DFT results

When Cs$_{2}$NaNF$_{6}$ (space group Fm-3m) is calculated with HSE06 hybrid DFT, the volume is 16.0 Å³/atom. When orthorhombic perovskite bismuth indate (space group Pna2$_{1}$) is calculated with GGA-PBEsol, the volume is 14.0 Å³/atom. Measurements on it find a volume of 13.99 Å³/atom (diffraction).